Ru₂Ge₃ (R-3c) was studied in DFT-HSE06, where its cell volume per atom equals 16.7 Å3/atom. As measured, Ru2Ge3 (Pbcn) has a volume of 15.11 Å³/atom (diffraction).
Within DFT-PBEsol, quaternary Heusler CrFeCoGe is found to have a lattice parameter a of 5.637 Å, a volumetric mass density of 8.878 g/cm³, an average nearest-neighbor distance ⟨d_NN⟩ of 2.441 Å, a minimum distance from Co to its nearest neighbors of 2.441 Å and a largest Co–ligand distance in the first coordination shell of 2.441 Å. As measured, it has a = 5.771 Å (polycrystal, XRD).
Within DFT-HSE06, Cd2Hg2S3Se (Pm) is found to have a theoretical band gap of 0.92 eV.
Ni₅Au₂Sb (I4/mmm) was studied in LAK, where its near-Fermi-level density of states (DOS, window half-width ≈ 0.2 eV) equals 0.715 states/eV per atom.
Within DFT-r2SCAN, kesterite-type Cu₂ZnSnSe₄ (+0.75% (110) biaxial strain) is found to have a cell volume per atom of 23.3 Å3/atom. In the lab, unstrained Cu2ZnSnSe4 (I-42m) shows a volume of 22.93 Å³/atom (diffraction).
Within DFT-PBEsol, Sr₂UP₂O₁₀ (C2/m) (remark: without LO-TO splitting) is found to have a highest Γ-point phonon frequency of 1129 cm-1.
Fe₄AlSi₃ (P4/mmm) was studied in LAK, where its reflectance at 589 nm equals 41.49 %, its index of refraction at 589 nm equals 4.000, its Im(ñ) at 589 nm equals 1.532, its index of refraction at 193 nm equals 3.143 and its Im(ñ) at 193 nm equals 1.817.
Within WC, Ti₄Mo (I4/m) (uniaxially strained by +1.5% along [100]) is found to have a near-Fermi-level density of states (DOS, window half-width ≈ 0.2 eV) of 1.547 states/eV per atom.
C₁₀H₁₂N₂ (Cc) (under 2 GPa) was studied in HSE06+D3(BJ), where its theoretical band gap equals 3.66 eV.
Within SevenNet-l3i5 (machine-learned potential), Ti₃MoGa₂ (Cmmm) is found to have an isotropic shear modulus μ (Hill approximation) of 24.99 GPa, an aggregate Young's modulus Y (VRH) of 70.22 GPa, a ν_VRH of 0.405, a polycrystalline longitudinal elastic wave velocity v_l of 4.858 km s⁻¹, a polycrystalline shear wave velocity of 1.940 km s⁻¹ and a Debye temperature derived from elastic moduli of 260.8 K.
Hg₂Mg₆S₇Se (P3m1) was studied in DFT-r2SCAN, where its hole conductivity effective mass (directional harmonic mean) equals 0.537 m₀.
Within HSE06+D3, OCl2 (I41/amd) (at 2 GPa) is found to have a theoretical E_g^dir of 3.064 eV.
Within r²SCAN+rVV10, TaSn₂PtTe₈ (P3m1) (remark: doubtful: it includes the strain energy of another functional's geometry) is found to have a formation energy from the elements of -0.23 eV per atom.
Within OFR2, NbMo₂S₃Te₂Se (Cm) is found to have a near-Fermi-level density of states (DOS, window half-width ≈ 0.2 eV) of 0.338 states/eV per atom.
CV₂ (P-3m1) ((11-20) in-plane biaxial strain of +2%, no out-of-plane cell relaxation) was studied in DFT-r2SCAN, where its average nearest-neighbor distance ⟨d_NN⟩ equals 2.028 Å, its minimum distance from C to its nearest neighbors equals 2.028 Å and its largest C–ligand distance in the first coordination shell equals 2.049 Å.
Within DFT-r2SCAN, Rb₂VCl₂Br₄ (I4/mmm) (++− spin pattern) is found to have a maximum local spin moment of 1.029 Bohr magnetons and a relative energy (FM start = 0) of 0.083 meV per V atom.